{"compound": "half-Heusler HfPtGe", "space_group": "F-43m", "system": "(100) surface", "method": "r²SCAN", "surface energy [J/m2]": 2.10}
{"compound": "Bi2Se2O9", "space_group": "No. 14", "system": "temperature: 300", "method": "Boltzmann equation in PET-MAD, on a structure that the potential relaxed and DFT didn't", "mean width of the phonons, as a share of their frequency, at 300 K by the Boltzmann equation in a learned potential [%]": 9.30}
{"compound": "GaZnCd2Si2As5S(1 1 0) surface", "space_group": "No. 1", "method": "r²SCAN", "surface energy [J/m2]": 0.57}
{"compound": "Hg3Pd2La", "space_group": "No. 191", "method": "r²SCAN", "bulk modulus [GPa]": 93}
{"compound": "NaLiCuAsS4", "space_group": "I-4", "method": "r2SCAN+rVV10", "volume [Å³/atom]": 20.3}
{"compound": "MoO3", "space_group": "P63", "method": "HSEsol", "volume [Å³/atom]": 11.9, "observed": "MoO3 (Pnma): volume = 12.68 Å³/atom (293 K, diffraction)"}
{"compound": "Pr2O2S", "space_group": "No. 139", "method": "r2SCAN+rVV10", "remark": "4f moments left out", "magnetic moment [μB/atom]": 0.00}
{"compound": "PbFCl-type CaBrF", "space_group": "No. 129", "system": "gap: HSE06, wavelength: 589, thickness: 500", "method": "r²SCAN", "calculated Kane energy of the transition across the least direct gap [eV]": 0.00}
{"compound": "PdAs2", "space_group": "C2/c", "method": "HSEsol", "magnetic moment [μB/atom]": 0.00}
{"compound": "MoLaO3", "space_group": "No. 62", "system": "transition: Néel", "method": "HSE06 fit to orders, Monte Carlo", "Néel temperature by the fit to orders in HSE06 [K]": 395}
{"compound": "CaRhIr", "space_group": "P4122", "system": "(100) surface", "method": "r²SCAN", "work function [eV]": 3.61}
{"compound": "LiCuSb", "space_group": "P4/nmm", "method": "r²SCAN", "density [g/cm³]": 5.90, "energy above competing phases [meV/atom]": 9, "states at Fermi level [per eV per atom]": 0.32}
{"compound": "Mn2Co2BaO8", "space_group": "No. 12", "method": "r2SCAN+U", "shear modulus [GPa]": 48, "Young's modulus [GPa]": 123}
{"compound": "Sn2Be12O15", "space_group": "No. 156", "method": "r²SCAN", "volume [Å³/atom]": 8.1}
{"compound": "Sn3ZrO8", "space_group": "No. 31", "method": "r²SCAN", "share of the positive part of the expansion at 300 K that modes with a negative Grüneisen parameter cancel, by r2SCAN [%]": 16, "mean linear thermal expansion at 300 K in the full quasi-harmonic approximation by r2SCAN [10⁻⁶/K]": 3.4}
{"compound": "LiSnS", "space_group": "C2/m", "system": "wavelength: 980, thickness: 1500, diameter: 20, bias: 2, gap: HSE06, bands: hse06", "method": "a photodiode's simulation (drift-diffusion, with HSE06's gap and carriers and r2SCAN's spectrum)", "photodiode bandwidth [GHz]": 11.69, "quantum efficiency at 980 nm [%]": 100, "bandwidth-efficiency product [GHz]": 11.69, "saturation current density [A/cm²]": 690.7}
{"compound": "Ge4SiS6", "space_group": "No. 9", "method": "DD-RSH-CAM with spin-orbit coupling", "calculated excess of the least direct gap over the band gap by DD-RSH-CAM [eV]": 0.16}
{"compound": "Ti4Be3N6", "space_group": "No. 160", "method": "isotropic Eliashberg theory in r2SCAN", "superconducting temperature by isotropic Eliashberg theory [K]": 5.1}
{"compound": "Mg4GaB4N", "space_group": "P-3m1", "system": "spin-orbit: if heavy", "method": "r²SCAN", "resistivity at 300 K of a square wire 8 nm wide in r2SCAN, with any correction for spin-orbit coupling [μΩ cm]": 38.0}
{"compound": "Re12Tl3Rb6Cs3Te29Se", "space_group": "No. 146", "method": "r2SCAN+rVV10", "density [g/cm³]": 6.44, "energy above competing phases [meV/atom]": 24, "cohesive energy [eV/atom]": 3.92}
{"compound": "Mg2Tm5S8(1 1 0) surface", "space_group": "No. 71", "method": "r²SCAN", "surface energy [J/m2]": 0.64}
{"compound": "ordered Ta0.5Nb0.5B2(10-13) surface", "space_group": "No. 191", "method": "r²SCAN", "work function [eV]": 4.37}
{"compound": "NbTaTl2O6", "space_group": "No. 146", "method": "HSE", "formation energy [eV/atom]": -2.27}
{"compound": "Re3Si4Te3", "space_group": "No. 229", "method": "HSEsol", "static dielectric constant": 29.7}